According to SevenNet-l3i5 (machine-learned potential), CrMn3MoV (I4/mmm) has a volume of 12.1 Å³/atom.

At the r2SCAN+D3(BJ) level, AlCaN3Si (P2_1) shows a volume of 11.6 Å³/atom.

According to r2SCAN+D3(BJ), Ag2AsAu2O8P3 (Pm) has a volume of 15.1 Å³/atom.

At the r2SCAN level, BaS (P63/mmc) shows a volume of 32.6 Å³/atom. When BaS (Fm-3m) is measured, the volume is 32.58 Å³/atom (diffraction).